Crystal, Symmetry, System, experiment, Theory, Result
Pd₇ScSr₂P₃, I4̄m2, -, -, r2SCAN, formation energy -0.95 eV/atom
Na3NbO4, C2/m, -, "density = 3.84 g/cm³ (form A, monoclinic, X-ray density, Z = 8, X-ray powder diffraction)", r2SCAN, density 3.87 g/cm³; energy above competing phases -106 meV/atom; cohesive energy 5.07 eV/atom
WMo2Te6, P-6m2, -, -, "a calculation of effective masses (r²SCAN on HSE06+D3's structure, without spin-orbit coupling)", mean hole mass 0.77 mₑ; density-of-states mass of the electrons 1.77 mₑ; electron mass in the lightest direction 0.52 mₑ; electron mass in the heaviest direction 0.64 mₑ; electrons' distance to the next band at their edge 0.40 eV; density-of-states mass of the holes 1.50 mₑ
Zn₂BaS₃, Pmn2₁, -, -, HSE06, calculated band gap 3.17 eV
matlockite-type bismuth oxide iodide, -, -, -, r²SCAN+rVV10, calculated Kane energy of the transition across the least direct gap 0.00 eV; calculated height of the onset of absorption above the band gap 0.53 eV
Be₄Na₇KI₁₆, Pm, "gap: HSE06, wavelength: 589, thickness: 500", -, r²SCAN+rVV10 with independent particles and HSE06's gap, spread of the onset of absorption between polarisations 0.02 eV; absorption coefficient at 589 nm 0.00 per μm; limiting solar efficiency of a film 500 nm thick 0.0 %; electronic permittivity by independent particles 3.45; Abbe number 26.6
GaCuGe₂P₄, P4̄2m, temperature: 300, -, r2SCAN, share of the heat-carrying phonons' scattering that is by four-phonon collisions at 300 K by the Boltzmann equation in r2SCAN 10 %; free path beyond which half of the heat is carried at 300 K by the Boltzmann equation in r2SCAN 395.7 nm; rise in the lattice thermal conductivity in r2SCAN at 300 K with one isotope of each element 10.4 %
alpha-bismuth monobromide, -, -, "band gap = 0.26 eV (4.2 K, scanning tunnelling spectroscopy away from step edges)", HSE06, calculated least direct gap 1.01 eV